Calculated properties

beryllium nitride Be3N2 in P63/mmc | PBEsol+D3(BJ) | calculated smallest direct gap: 4.665 eV; vs expt.: Be3N2 (Ia-3): band gap 3.8 eV (film, ellipsometry)
aluminum gallium fluoride AlGaF6 in R-3 | DFT (LDA) | calculated smallest direct gap: 6.174 eV
GaAl2PAs2 in I-4m2 | GW (G0W0 from PBE) | calculated smallest direct gap: 2.165 eV
KNa2TlBrCl3 in Pm | CAM-B3LYP | calculated smallest direct gap: 7.440 eV